Relaxed structures from a DFT study of Si on Te's site in Bi2Te3 (R-3m)

They can include metastable forms and reference structures, such as a clean host or a free molecule. Learned potentials proposed many of the starting structures, and made any amorphous part.

A periodic cell (Bi38SiTe56, charge +1, atomic moments summing to 0.5 μB), relaxed in r2SCAN+rVV10:
95
Lattice="-4.3949 10.1496 -10.4599 -15.3822 3.8061 0 -4.3949 12.687 10.4599" pbc="T T T"
Te -19.755 13.954 -10.362
Bi -13.178 12.729 -8.379
Bi -6.655 8.946 -8.336
Bi -8.809 12.702 -8.342
Bi -17.565 12.817 -8.305
Te -11.001 11.412 -6.687
Te -13.136 15.253 -6.732
Te -8.779 15.262 -6.726
Te -15.357 11.454 -6.614
Te -6.564 11.465 -6.633
Te -17.549 15.306 -6.635
Te -4.38 7.881 -6.407
Si -4.376 9.51 -4.391
Te -17.552 10 -3.784
Te -8.837 10.15 -3.834
Te -15.332 13.983 -3.8
Te -6.638 6.205 -3.746
Te -10.982 6.325 -3.668
Te -13.165 10.136 -3.695
Te -10.983 13.993 -3.694
Te -6.589 14.058 -3.692
Te -17.56 17.825 -3.685
Te -13.163 17.795 -3.678
Te -8.811 17.842 -3.687
Bi -6.419 8.863 -2.506
Bi -17.691 12.688 -2.517
Bi -8.749 12.61 -2.117
Bi -13.183 5.066 -1.981
Bi -4.341 5.055 -1.95
Bi -15.332 8.884 -1.963
Bi -10.978 8.858 -1.983
Bi -13.167 12.681 -2.003
Bi -15.388 16.512 -2.001
Bi -10.991 16.534 -1.99
Bi -6.608 16.621 -2.015
Bi -13.112 20.31 -1.952
Bi -17.497 20.378 -2.024
Bi -8.796 5.082 -1.926
Bi -19.764 16.722 -1.884
Bi -8.755 20.343 -1.939
Te -6.584 11.392 -0.051
Te -17.592 15.188 -0.065
Te -2.2 3.794 0.025
Te -13.172 7.613 -0.001
Te -8.752 7.641 -0.005
Te -4.385 7.61 -0.041
Te -15.42 11.444 -0.037
Te -10.97 11.44 -0.017
Te -13.174 15.225 0.018
Te -19.783 19.015 -0.047
Te -15.374 19.028 0.017
Te -11.009 3.781 0.091
Te -6.578 3.783 0.062
Te -8.776 15.256 0.093
Te -10.961 19.06 0.094
Te -17.586 22.822 0.055
Te -13.148 22.824 0.099
Te -21.983 22.863 0.093
Bi -13.283 10.172 1.943
Bi -10.879 6.412 1.998
Bi -6.534 6.381 1.963
Bi -4.416 10.112 1.977
Bi -17.623 10.169 1.958
Bi -6.586 13.799 2.01
Bi -15.44 13.944 2.002
Bi -8.781 17.529 1.998
Bi -17.578 17.676 1.987
Bi -13.189 17.745 2.039
Bi -15.377 6.359 2.122
Bi -8.82 10.148 2.064
Bi -11.071 13.888 2.063
Bi -15.432 21.55 2.071
Bi -19.807 21.665 2.194
Te -15.392 8.919 3.716
Te -10.999 8.905 3.709
Te -6.575 8.875 3.712
Te -17.599 12.673 3.7
Te -13.25 12.657 3.729
Te -19.747 16.418 3.711
Te -10.996 16.427 3.742
Te -6.577 16.382 3.739
Te -15.4 16.467 3.718
Te -17.597 20.239 3.741
Te -8.794 12.66 3.75
Te -13.214 20.281 3.766
Te -6.558 11.425 6.792
Te -15.375 11.469 6.765
Te -10.918 11.453 6.775
Te -17.568 15.225 6.789
Te -13.173 15.228 6.826
Te -8.765 15.202 6.807
Te -19.763 19.021 6.79
Bi -15.37 13.961 8.507
Bi -10.963 13.97 8.501
Bi -6.553 13.952 8.496

A periodic cell (Bi38SiTe56, charge +4), relaxed in r2SCAN+rVV10:
95
Lattice="-4.3949 10.1496 -10.4599 -15.3822 3.8061 0 -4.3949 12.687 10.4599" pbc="T T T"
Te -19.777 13.977 -10.438
Bi -17.67 12.485 -8.518
Bi -8.858 12.672 -8.438
Bi -13.215 12.775 -8.374
Te -17.654 15.19 -6.821
Te -4.423 7.597 -6.709
Te -15.403 11.394 -6.719
Te -11.018 11.439 -6.7
Te -6.629 11.424 -6.729
Te -13.193 15.249 -6.693
Te -8.811 15.218 -6.701
Si -17.841 15.138 -4.225
Te -11.017 6.324 -3.755
Te -6.648 6.357 -3.711
Te -17.594 10.168 -3.69
Te -13.21 10.188 -3.735
Te -8.796 10.153 -3.712
Te -10.948 13.972 -3.704
Te -6.542 13.968 -3.725
Te -15.489 14.054 -3.69
Te -17.531 17.694 -3.705
Te -13.17 17.791 -3.684
Te -8.793 17.807 -3.735
Bi -15.378 8.85 -2.065
Bi -11.067 8.856 -2.094
Bi -6.599 16.492 -2.1
Bi -8.859 5.004 -2.048
Bi -13.207 5.09 -2.022
Bi -4.445 5.123 -2.047
Bi -8.725 12.706 -2.021
Bi -10.926 16.525 -2.01
Bi -13.152 20.337 -2.009
Bi -8.795 20.337 -2.013
Bi -6.798 8.782 -1.916
Bi -12.983 12.661 -1.907
Bi -19.739 16.619 -1.875
Bi -17.531 20.546 -1.889
Bi -17.468 12.596 -1.836
Bi -15.246 16.588 -1.847
Te -11.001 11.428 -0.053
Te -19.768 18.95 -0.06
Te -11.006 3.835 0.026
Te -6.627 3.821 0.018
Te -2.232 3.839 0.021
Te -13.187 7.637 0.004
Te -8.797 7.646 -0.029
Te -4.409 7.616 0.031
Te -15.444 11.447 -0.045
Te -6.595 11.438 0.014
Te -17.568 15.234 0.049
Te -13.167 15.236 0.021
Te -8.786 15.235 0.018
Te -10.991 19.037 0.022
Te -15.381 19.06 0.035
Te -21.98 22.804 0.021
Te -17.594 22.848 -0.012
Te -13.201 22.858 0.019
Bi -15.596 6.423 1.957
Bi -10.992 6.374 2.038
Bi -11.018 21.566 2.031
Bi -6.559 6.334 2.071
Bi -13.161 10.108 2.121
Bi -17.634 10.178 2.069
Bi -8.706 10.177 2.105
Bi -4.37 10.172 2.056
Bi -15.386 13.979 2.083
Bi -10.98 13.961 2.075
Bi -6.604 13.955 2.052
Bi -17.567 17.735 2.089
Bi -8.834 17.723 2.054
Bi -13.186 17.79 2.07
Bi -19.786 21.583 2.144
Bi -15.395 21.596 2.099
Te -15.414 8.905 3.739
Te -13.178 12.679 3.748
Te -10.97 8.911 3.755
Te -6.586 8.883 3.764
Te -17.579 12.705 3.763
Te -8.786 12.695 3.767
Te -19.784 16.493 3.759
Te -15.368 16.492 3.773
Te -11 16.476 3.765
Te -6.601 16.477 3.759
Te -17.568 20.287 3.774
Te -13.186 20.314 3.761
Te -6.598 11.45 6.743
Te -13.205 15.217 6.724
Te -17.617 15.258 6.73
Te -8.787 15.265 6.736
Te -19.796 19.024 6.721
Te -15.373 11.473 6.761
Te -10.985 11.475 6.764
Bi -15.423 14.01 8.422
Bi -10.945 14.021 8.435
Bi -6.595 13.971 8.44

A periodic cell (Bi38SiTe56, charge +3, atomic moments summing to 0.6 μB), relaxed in r2SCAN+rVV10:
95
Lattice="-4.3949 10.1496 -10.4599 -15.3822 3.8061 0 -4.3949 12.687 10.4599" pbc="T T T"
Te -4.406 10.171 -10.416
Bi -17.657 12.55 -8.474
Bi -8.828 12.675 -8.414
Bi -13.218 12.779 -8.379
Te -17.599 15.225 -6.823
Te -4.425 7.603 -6.699
Te -15.404 11.399 -6.708
Te -11.022 11.436 -6.704
Te -6.624 11.407 -6.705
Te -8.798 15.221 -6.69
Te -13.21 15.257 -6.719
Si -17.882 15.091 -4.254
Te -10.995 6.343 -3.71
Te -6.61 6.382 -3.704
Te -17.598 10.181 -3.681
Te -13.167 10.174 -3.701
Te -8.776 10.161 -3.721
Te -15.512 14.042 -3.69
Te -10.965 13.97 -3.696
Te -6.549 13.959 -3.715
Te -17.57 17.662 -3.702
Te -13.185 17.793 -3.678
Te -8.795 17.812 -3.724
Bi -6.482 8.975 -2.174
Bi -6.59 16.505 -2.084
Bi -13.189 5.108 -1.995
Bi -8.795 5.08 -2.009
Bi -4.421 5.134 -2.028
Bi -15.357 8.871 -2.046
Bi -10.976 8.872 -2.047
Bi -8.734 12.704 -2.028
Bi -10.933 16.532 -2.002
Bi -13.151 20.347 -1.998
Bi -8.78 20.347 -1.999
Bi -12.996 12.654 -1.903
Bi -19.77 16.569 -1.867
Bi -15.272 16.582 -1.861
Bi -17.533 20.53 -1.904
Bi -17.522 12.618 -1.846
Te -15.457 11.473 -0.054
Te -19.774 18.943 -0.073
Te -11.013 3.82 0.035
Te -6.615 3.821 0.041
Te -2.214 3.832 0.047
Te -13.215 7.644 0.021
Te -4.437 7.634 0.036
Te -8.728 7.686 0
Te -11.003 11.433 -0.026
Te -6.609 11.419 0.021
Te -13.18 15.238 0.021
Te -8.791 15.238 0.014
Te -10.996 19.037 0.021
Te -15.391 19.054 0.029
Te -21.98 22.824 0.028
Te -17.596 22.838 -0.018
Te -13.203 22.858 0.029
Te -17.588 15.235 0.063
Bi -10.83 6.473 1.85
Bi -15.544 6.405 2.008
Bi -6.613 13.949 2.038
Bi -8.824 17.744 2.048
Bi -11.009 21.573 2.043
Bi -6.566 6.334 2.075
Bi -13.172 10.106 2.135
Bi -17.639 10.179 2.059
Bi -8.717 10.163 2.121
Bi -4.391 10.171 2.059
Bi -15.395 13.984 2.091
Bi -10.983 13.968 2.076
Bi -17.582 17.748 2.091
Bi -13.186 17.793 2.064
Bi -19.802 21.593 2.141
Bi -15.391 21.598 2.097
Te -15.429 8.908 3.758
Te -10.976 8.894 3.75
Te -6.591 8.879 3.785
Te -17.594 12.707 3.764
Te -13.184 12.69 3.752
Te -8.789 12.705 3.771
Te -19.797 16.499 3.757
Te -15.38 16.504 3.769
Te -11 16.487 3.757
Te -6.61 16.478 3.754
Te -17.581 20.303 3.771
Te -13.194 20.31 3.764
Te -17.612 15.277 6.746
Te -19.788 19.033 6.745
Te -15.373 11.48 6.765
Te -10.981 11.487 6.766
Te -6.595 11.464 6.761
Te -13.188 15.268 6.756
Te -8.777 15.275 6.756
Bi -15.4 14.032 8.427
Bi -10.94 14.03 8.45
Bi -6.586 13.989 8.466

A periodic cell (Bi38SiTe56, charge -2), relaxed in r2SCAN+rVV10:
95
Lattice="-4.3949 10.1496 -10.4599 -15.3822 3.8061 0 -4.3949 12.687 10.4599" pbc="T T T"
Te -4.392 10.145 -10.44
Bi -17.557 12.694 -8.368
Bi -13.201 12.685 -8.396
Bi -8.768 12.679 -8.375
Te -15.378 11.406 -6.689
Te -10.993 11.423 -6.686
Te -17.59 15.22 -6.655
Te -13.179 15.232 -6.7
Te -8.802 15.233 -6.702
Te -4.394 7.638 -6.641
Te -6.568 11.405 -6.639
Si -4.409 10.153 -3.96
Te -6.562 6.343 -3.779
Te -17.602 10.157 -3.787
Te -8.782 10.174 -3.777
Te -6.612 13.931 -3.779
Te -15.405 13.977 -3.79
Te -17.577 17.731 -3.787
Te -10.971 6.347 -3.737
Te -13.179 10.154 -3.737
Te -11.011 13.955 -3.731
Te -8.775 17.748 -3.735
Te -13.185 17.762 -3.745
Bi -6.355 9.025 -2.294
Bi -17.83 12.832 -2.307
Bi -19.789 16.211 -2.298
Bi -13.172 5.092 -2.015
Bi -8.743 5.114 -2.014
Bi -4.382 5.094 -2.035
Bi -15.396 8.928 -2.026
Bi -10.938 8.89 -2.018
Bi -13.241 12.691 -2.03
Bi -8.786 12.688 -2.03
Bi -15.411 16.479 -2.045
Bi -10.993 16.495 -2.029
Bi -6.572 16.452 -2.017
Bi -17.601 20.25 -2.028
Bi -13.181 20.296 -2.021
Bi -8.775 20.292 -2.015
Te -10.99 3.802 0.009
Te -6.582 3.793 0.009
Te -2.196 3.801 0.013
Te -13.198 7.614 0.005
Te -8.8 7.607 0.025
Te -4.397 7.609 0.008
Te -15.397 11.421 0.026
Te -11 11.421 0.006
Te -6.604 11.414 0.01
Te -17.582 15.228 0.016
Te -13.19 15.228 0.012
Te -8.797 15.229 0.019
Te -19.777 19.021 0.029
Te -15.378 19.027 0.017
Te -10.981 19.033 0.024
Te -21.974 22.832 0.014
Te -17.573 22.825 0.01
Te -13.177 22.832 0.021
Bi -10.96 6.386 2.04
Bi -6.595 6.356 2.005
Bi -8.805 10.135 2.018
Bi -4.42 10.14 2.022
Bi -17.608 10.165 2.009
Bi -13.251 10.179 2.012
Bi -15.424 13.948 2.008
Bi -6.6 13.918 2.007
Bi -17.603 17.729 2.013
Bi -19.781 21.489 2.006
Bi -15.359 6.342 2.09
Bi -11.002 13.939 2.063
Bi -13.195 17.747 2.06
Bi -8.778 17.775 2.086
Bi -15.395 21.558 2.061
Bi -10.973 21.568 2.076
Te -15.401 8.887 3.772
Te -11 8.894 3.757
Te -6.6 8.875 3.753
Te -17.597 12.685 3.756
Te -13.202 12.69 3.768
Te -8.792 12.673 3.759
Te -19.788 16.484 3.757
Te -15.395 16.483 3.759
Te -10.989 16.482 3.776
Te -6.592 16.473 3.766
Te -17.583 20.291 3.769
Te -13.189 20.294 3.779
Te -15.381 11.406 6.723
Te -10.993 11.396 6.723
Te -6.583 11.412 6.722
Te -17.569 15.224 6.724
Te -13.171 15.229 6.728
Te -8.78 15.215 6.722
Te -19.772 19.047 6.726
Bi -10.977 13.944 8.436
Bi -15.366 13.965 8.447
Bi -6.578 13.958 8.442

A periodic cell (Bi38SiTe56), relaxed in r2SCAN+rVV10:
95
Lattice="-4.3949 10.1496 -10.4599 -15.3822 3.8061 0 -4.3949 12.687 10.4599" pbc="T T T"
Te -19.782 13.994 -10.351
Bi -8.844 12.78 -8.374
Bi -13.222 12.731 -8.333
Bi -6.619 9.05 -8.209
Bi -17.563 12.867 -8.161
Te -13.154 15.291 -6.673
Te -8.802 15.319 -6.683
Te -15.374 11.426 -6.637
Te -11.007 11.466 -6.648
Te -6.643 11.602 -6.622
Te -17.516 15.418 -6.611
Te -4.405 8.385 -6.025
Si -4.374 9.901 -3.871
Te -17.567 10.086 -3.773
Te -8.792 10.159 -3.818
Te -15.363 14.003 -3.794
Te -6.609 14.028 -3.805
Te -17.547 17.817 -3.806
Te -6.632 6.286 -3.747
Te -11.021 6.359 -3.704
Te -13.175 10.182 -3.729
Te -10.977 14.029 -3.709
Te -13.187 17.821 -3.715
Te -8.781 17.829 -3.69
Bi -19.776 16.277 -2.541
Bi -6.452 8.892 -2.267
Bi -17.657 12.707 -2.277
Bi -8.762 12.627 -2.104
Bi -13.214 5.103 -1.959
Bi -8.815 5.113 -1.967
Bi -4.387 5.065 -1.99
Bi -15.371 8.921 -2.002
Bi -10.981 8.895 -2.014
Bi -13.187 12.733 -2.027
Bi -15.402 16.498 -2.002
Bi -11.008 16.597 -1.994
Bi -6.558 16.587 -1.955
Bi -17.595 20.333 -1.972
Bi -13.17 20.332 -1.97
Bi -8.79 20.346 -1.958
Te -6.621 3.844 0.027
Te -2.198 3.842 0.038
Te -4.392 7.642 -0.022
Te -13.172 7.66 0.038
Te -8.776 7.668 0.008
Te -15.366 11.449 0.028
Te -10.971 11.485 0.002
Te -6.574 11.453 -0.04
Te -17.604 15.242 -0.034
Te -13.19 15.274 0.031
Te -19.785 19.013 0.006
Te -15.382 19.056 0.043
Te -17.578 22.848 0.046
Te -11.055 3.814 0.121
Te -8.805 15.295 0.101
Te -10.982 19.103 0.092
Te -13.141 22.849 0.129
Te -21.986 22.878 0.061
Bi -6.582 6.411 2.023
Bi -10.897 6.482 2.048
Bi -17.592 10.222 2.019
Bi -13.219 10.224 2.042
Bi -8.756 10.2 2.011
Bi -4.411 10.158 2.01
Bi -6.558 13.879 2.031
Bi -15.45 14.001 1.984
Bi -8.795 17.577 1.989
Bi -17.592 17.743 2.021
Bi -19.799 21.504 2.015
Bi -15.364 6.433 2.096
Bi -11.047 13.918 2.129
Bi -13.195 17.79 2.086
Bi -15.418 21.588 2.11
Te -6.589 8.929 3.761
Te -15.393 8.974 3.784
Te -10.952 8.969 3.771
Te -17.601 12.739 3.754
Te -13.242 12.718 3.802
Te -8.785 12.692 3.783
Te -6.598 16.447 3.76
Te -19.77 16.474 3.771
Te -15.404 16.507 3.771
Te -10.992 16.489 3.798
Te -17.611 20.285 3.778
Te -13.221 20.333 3.839
Te -10.984 11.441 6.768
Te -6.583 11.448 6.766
Te -15.384 11.478 6.765
Te -13.182 15.249 6.778
Te -8.775 15.212 6.766
Te -17.579 15.262 6.77
Te -19.78 19.042 6.761
Bi -15.398 14.004 8.506
Bi -10.989 13.973 8.468
Bi -6.569 13.965 8.507

A periodic cell (Bi38SiTe56, charge +2), relaxed in r2SCAN+rVV10:
95
Lattice="-4.3949 10.1496 -10.4599 -15.3822 3.8061 0 -4.3949 12.687 10.4599" pbc="T T T"
Te -4.412 10.16 -10.444
Bi -17.583 12.739 -8.457
Bi -8.915 12.74 -8.512
Bi -13.212 12.693 -8.388
Te -15.418 11.429 -6.676
Te -11.005 11.426 -6.71
Te -13.218 15.242 -6.7
Te -8.806 15.218 -6.699
Te -4.425 7.742 -6.612
Te -6.515 11.363 -6.612
Te -17.648 15.22 -6.649
Si -4.495 10.102 -5.336
Te -6.568 6.373 -3.772
Te -8.748 10.144 -3.778
Te -10.98 13.964 -3.76
Te -8.823 17.784 -3.751
Te -10.999 6.356 -3.743
Te -13.162 10.144 -3.748
Te -17.586 10.152 -3.729
Te -15.433 13.938 -3.721
Te -6.587 13.971 -3.719
Te -17.629 17.757 -3.723
Te -13.216 17.757 -3.744
Bi -6.309 9.015 -2.333
Bi -8.803 5.15 -2.076
Bi -15.368 8.852 -2.061
Bi -8.772 12.629 -2.067
Bi -13.17 12.699 -2.056
Bi -11.023 16.483 -2.051
Bi -6.622 16.549 -2.061
Bi -13.209 5.07 -2.023
Bi -4.384 5.091 -2.031
Bi -10.954 8.903 -2.024
Bi -15.417 16.485 -2.023
Bi -17.565 20.329 -2.041
Bi -13.204 20.29 -2.035
Bi -8.806 20.321 -2.028
Bi -17.534 12.617 -1.914
Bi -19.8 16.618 -1.9
Te -15.449 11.456 -0.068
Te -19.785 18.978 -0.052
Te -11 3.808 0.022
Te -2.206 3.809 0.01
Te -13.203 7.629 0.011
Te -8.741 7.645 -0.004
Te -4.454 7.621 -0.004
Te -11.012 11.43 -0.002
Te -6.623 11.389 0
Te -17.593 15.222 0.035
Te -13.204 15.222 0.006
Te -8.806 15.243 0.046
Te -15.405 19.029 0.011
Te -11.004 19.045 0.032
Te -21.983 22.849 0.021
Te -17.605 22.826 0.008
Te -13.193 22.832 0.031
Te -6.597 3.797 0.061
Bi -10.865 6.421 1.908
Bi -8.811 17.609 1.949
Bi -15.371 6.381 2.014
Bi -17.639 10.159 2.027
Bi -8.793 10.176 2.05
Bi -6.598 13.883 2.049
Bi -13.207 17.749 2.036
Bi -11.055 21.546 1.985
Bi -15.423 21.557 2.045
Bi -6.603 6.374 2.091
Bi -13.157 10.136 2.095
Bi -4.41 10.139 2.051
Bi -11.035 13.937 2.06
Bi -15.412 13.97 2.071
Bi -17.579 17.746 2.075
Bi -19.805 21.621 2.111
Te -15.417 8.911 3.736
Te -11.002 16.481 3.748
Te -6.617 16.458 3.738
Te -13.212 20.293 3.744
Te -10.995 8.877 3.764
Te -6.621 8.905 3.786
Te -17.605 12.683 3.768
Te -13.212 12.684 3.784
Te -8.807 12.689 3.774
Te -19.787 16.473 3.776
Te -15.392 16.489 3.784
Te -17.603 20.296 3.779
Te -15.394 11.436 6.711
Te -10.99 11.429 6.701
Te -6.614 11.418 6.716
Te -17.59 15.23 6.723
Te -8.81 15.232 6.721
Te -13.184 15.253 6.726
Te -19.789 19.013 6.7
Bi -15.388 13.962 8.433
Bi -11.015 13.96 8.419
Bi -6.617 13.96 8.421

A periodic cell (Bi38SiTe56, charge +4), relaxed in r2SCAN+rVV10:
95
Lattice="-4.3949 10.1496 -10.4599 -15.3822 3.8061 0 -4.3949 12.687 10.4599" pbc="T T T"
Te -4.401 10.168 -10.441
Bi -17.656 12.491 -8.514
Bi -8.836 12.685 -8.408
Bi -13.203 12.778 -8.362
Te -17.671 15.187 -6.834
Te -4.422 7.614 -6.682
Te -15.409 11.417 -6.68
Te -11.017 11.446 -6.663
Te -6.606 11.431 -6.682
Te -8.81 15.233 -6.658
Te -13.206 15.268 -6.66
Si -17.841 15.122 -4.242
Te -11.015 6.317 -3.783
Te -13.208 10.173 -3.764
Te -6.549 13.953 -3.764
Te -8.796 17.793 -3.776
Te -6.644 6.356 -3.745
Te -8.794 10.138 -3.746
Te -17.592 10.168 -3.728
Te -15.484 14.041 -3.747
Te -10.966 13.958 -3.74
Te -17.538 17.691 -3.748
Te -13.173 17.783 -3.716
Bi -8.86 5.01 -2.061
Bi -4.453 5.115 -2.069
Bi -15.387 8.847 -2.078
Bi -11.064 8.851 -2.1
Bi -6.612 16.485 -2.121
Bi -13.217 5.083 -2.04
Bi -8.744 12.694 -2.044
Bi -10.94 16.515 -2.024
Bi -13.16 20.335 -2.018
Bi -8.804 20.326 -2.033
Bi -6.801 8.786 -1.926
Bi -17.476 12.6 -1.866
Bi -12.992 12.642 -1.909
Bi -19.747 16.623 -1.888
Bi -15.261 16.577 -1.861
Bi -17.542 20.531 -1.9
Te -19.78 18.965 -0.057
Te -10.996 3.836 0.024
Te -6.618 3.823 0.031
Te -2.237 3.841 0.017
Te -13.177 7.64 0.005
Te -8.785 7.649 -0.036
Te -4.42 7.619 0.031
Te -10.992 11.424 -0.038
Te -6.599 11.428 0.019
Te -15.446 11.452 -0.048
Te -13.169 15.233 0.017
Te -8.784 15.23 0.014
Te -10.991 19.037 0.02
Te -15.379 19.057 0.029
Te -21.981 22.798 0.013
Te -17.592 22.853 -0.008
Te -13.202 22.861 0.022
Te -17.571 15.234 0.05
Bi -15.585 6.434 1.959
Bi -11.007 21.577 2.048
Bi -6.553 6.343 2.084
Bi -10.998 6.363 2.062
Bi -13.155 10.118 2.133
Bi -17.629 10.186 2.09
Bi -8.699 10.175 2.129
Bi -4.361 10.176 2.078
Bi -15.374 13.985 2.105
Bi -10.965 13.967 2.092
Bi -6.597 13.96 2.073
Bi -8.823 17.732 2.063
Bi -17.559 17.751 2.105
Bi -13.173 17.792 2.085
Bi -15.382 21.605 2.113
Bi -19.779 21.598 2.16
Te -15.41 8.908 3.771
Te -10.974 8.898 3.791
Te -6.585 8.892 3.811
Te -17.581 12.715 3.808
Te -13.177 12.691 3.787
Te -8.784 12.701 3.806
Te -19.784 16.507 3.791
Te -15.373 16.505 3.806
Te -10.999 16.49 3.801
Te -6.606 16.494 3.791
Te -17.577 20.306 3.808
Te -13.189 20.321 3.794
Te -6.595 11.437 6.707
Te -15.365 11.451 6.72
Te -10.981 11.46 6.733
Te -17.609 15.245 6.696
Te -13.202 15.208 6.692
Te -8.786 15.252 6.698
Te -19.794 19.018 6.687
Bi -15.428 13.995 8.401
Bi -10.956 14.012 8.424
Bi -6.609 13.965 8.422

A periodic cell (Bi38SiTe56, charge +3, atomic moments summing to 0.7 μB), relaxed in r2SCAN+rVV10:
95
Lattice="-4.3949 10.1496 -10.4599 -15.3822 3.8061 0 -4.3949 12.687 10.4599" pbc="T T T"
Te -4.406 10.168 -10.425
Bi -17.643 12.561 -8.459
Bi -8.813 12.688 -8.388
Bi -13.2 12.78 -8.359
Te -17.591 15.231 -6.831
Te -4.427 7.615 -6.669
Te -15.402 11.412 -6.67
Te -11.016 11.443 -6.662
Te -6.608 11.42 -6.658
Te -8.801 15.235 -6.651
Te -13.212 15.275 -6.678
Si -17.889 15.078 -4.263
Te -10.994 6.335 -3.75
Te -8.776 10.149 -3.754
Te -8.798 17.798 -3.762
Te -6.609 6.371 -3.744
Te -17.591 10.176 -3.717
Te -13.17 10.162 -3.735
Te -15.506 14.028 -3.74
Te -10.973 13.959 -3.736
Te -6.559 13.959 -3.746
Te -17.573 17.664 -3.746
Te -13.186 17.785 -3.713
Bi -6.502 8.959 -2.174
Bi -15.367 8.864 -2.061
Bi -10.983 8.86 -2.057
Bi -6.607 16.507 -2.094
Bi -13.198 5.1 -2.017
Bi -8.807 5.079 -2.026
Bi -4.427 5.122 -2.045
Bi -8.748 12.698 -2.043
Bi -10.951 16.52 -2.019
Bi -13.164 20.342 -2.014
Bi -8.794 20.335 -2.019
Bi -17.518 12.614 -1.861
Bi -13.005 12.638 -1.911
Bi -19.78 16.587 -1.877
Bi -15.287 16.571 -1.877
Bi -17.547 20.518 -1.917
Te -19.78 18.964 -0.06
Te -10.999 3.818 0.028
Te -6.609 3.824 0.049
Te -2.221 3.834 0.038
Te -13.205 7.65 0.017
Te -4.431 7.631 0.036
Te -8.726 7.682 -0.003
Te -11.002 11.436 -0.019
Te -6.61 11.418 0.023
Te -15.453 11.467 -0.045
Te -13.182 15.237 0.018
Te -8.793 15.236 0.014
Te -10.999 19.039 0.021
Te -15.39 19.053 0.025
Te -21.98 22.823 0.019
Te -17.594 22.842 -0.014
Te -13.202 22.86 0.03
Te -17.584 15.237 0.061
Bi -10.828 6.467 1.871
Bi -15.526 6.41 2.014
Bi -6.56 6.348 2.089
Bi -13.165 10.127 2.142
Bi -17.63 10.185 2.08
Bi -8.714 10.166 2.137
Bi -4.379 10.175 2.081
Bi -15.384 13.99 2.11
Bi -10.973 13.978 2.095
Bi -6.604 13.955 2.06
Bi -17.569 17.758 2.107
Bi -13.18 17.793 2.082
Bi -8.814 17.753 2.061
Bi -15.382 21.605 2.113
Bi -11.001 21.582 2.063
Bi -19.79 21.602 2.151
Te -15.418 8.916 3.784
Te -10.982 8.892 3.78
Te -6.594 8.893 3.828
Te -17.591 12.717 3.807
Te -13.185 12.706 3.796
Te -8.791 12.716 3.806
Te -19.796 16.512 3.793
Te -15.383 16.513 3.81
Te -11.001 16.503 3.795
Te -6.61 16.492 3.786
Te -17.586 20.309 3.807
Te -13.198 20.315 3.796
Te -6.595 11.448 6.722
Te -15.369 11.46 6.724
Te -10.983 11.47 6.733
Te -17.606 15.261 6.71
Te -13.185 15.254 6.715
Te -8.782 15.262 6.715
Te -19.786 19.027 6.707
Bi -15.408 14.017 8.404
Bi -10.956 14.02 8.434
Bi -6.6 13.979 8.442

A periodic cell (Bi20SiTe29, charge +4), relaxed in r2SCAN+rVV10 with forces of up to 0.11 eV/Å left:
50
Lattice="-10.9873 3.8061 0 -2.1975 6.3435 -10.4599 -2.1975 -8.8809 -10.4599" pbc="T T T"
Bi -8.928 0.092 -18.928
Bi -13.259 -0.11 -18.845
Te -6.562 -1.285 -17.302
Te -11.007 -1.319 -17.136
Te -13.165 2.47 -17.145
Te -8.751 2.451 -17.051
Si -6.267 -1.543 -14.701
Te -6.46 1.105 -14.299
Te -13.154 5.047 -14.263
Te -8.74 5.084 -14.274
Te -13.119 -2.514 -14.234
Te -8.728 -2.466 -14.243
Te -10.938 1.271 -14.23
Bi -13.163 7.598 -12.606
Bi -11.17 -3.965 -12.462
Bi -10.945 3.803 -12.53
Bi -6.694 -3.945 -12.389
Bi -12.991 -0.09 -12.366
Bi -8.718 0.102 -12.428
Bi -6.58 4.004 -12.415
Bi -4.28 0.132 -12.28
Te -8.768 -5.089 -10.492
Te -4.386 -5.113 -10.463
Te -10.96 -1.251 -10.545
Te -8.737 2.529 -10.47
Te -4.34 2.486 -10.497
Te -10.966 6.347 -10.481
Te -6.562 6.301 -10.501
Te -2.224 6.287 -10.495
Te -6.553 -1.255 -10.422
Te -13.117 2.528 -10.393
Bi -2.022 -6.287 -8.446
Bi -4.331 -2.57 -8.401
Bi -6.583 1.181 -8.372
Bi -8.797 5.055 -8.401
Bi -2.176 1.19 -8.336
Bi -10.924 1.291 -8.333
Bi -4.421 4.929 -8.286
Bi -8.673 -2.533 -8.199
Te -2.147 -3.858 -6.655
Te -4.387 -0.083 -6.626
Te -8.765 -0.038 -6.557
Te -6.631 3.739 -6.618
Te -10.975 3.761 -6.605
Te -2.226 3.762 -6.558
Te -2.18 -1.233 -3.838
Te -8.763 2.552 -3.841
Te -4.38 2.59 -3.804
Bi -6.619 1.223 -2.083
Bi -2.195 1.284 -2.097

A periodic cell (Bi20SiTe29, charge +4), relaxed in HSE06:
50
Lattice="-10.9873 3.8061 0 -2.1975 6.3435 -10.4599 -2.1975 -8.8809 -10.4599" pbc="T T T"
Bi -8.894 -0.092 -18.903
Bi -13.323 -0.249 -18.819
Te -13.257 2.494 -17.317
Te -6.705 -1.334 -17.151
Te -11.072 -1.361 -17.12
Te -8.817 2.459 -17.131
Si -13.51 2.409 -14.712
Te -13.241 -2.486 -14.261
Te -13.129 4.974 -14.326
Te -8.805 5.049 -14.269
Te -8.818 -2.519 -14.204
Te -6.577 1.259 -14.18
Te -11.107 1.363 -14.239
Bi -11.075 -3.819 -12.64
Bi -6.604 3.822 -12.562
Bi -6.887 -4.009 -12.426
Bi -4.323 0.171 -12.406
Bi -10.896 3.804 -12.395
Bi -13.196 7.861 -12.401
Bi -13.091 -0.132 -12.331
Bi -8.652 -0.076 -12.343
Te -8.857 -5.098 -10.559
Te -4.381 2.448 -10.555
Te -11.107 -1.296 -10.514
Te -6.608 -1.257 -10.468
Te -8.814 2.51 -10.455
Te -6.644 6.315 -10.467
Te -2.247 6.306 -10.512
Te -4.462 -5.09 -10.442
Te -2.207 -1.286 -10.414
Te -11.006 6.33 -10.445
Bi -2.399 -6.258 -8.392
Bi -2.214 1.15 -8.355
Bi -10.987 1.274 -8.398
Bi -8.814 5.029 -8.383
Bi -4.36 -2.582 -8.338
Bi -8.614 -2.485 -8.328
Bi -6.575 1.259 -8.327
Bi -4.484 5.076 -8.345
Te -8.787 -0.04 -6.652
Te -2.261 -3.867 -6.627
Te -4.436 -0.075 -6.633
Te -11.031 3.72 -6.643
Te -2.316 3.725 -6.624
Te -6.65 3.761 -6.623
Te -2.195 -1.211 -3.783
Te -4.469 2.532 -3.817
Te -8.815 2.553 -3.831
Bi -6.656 1.2 -2.103
Bi -2.282 1.29 -2.078
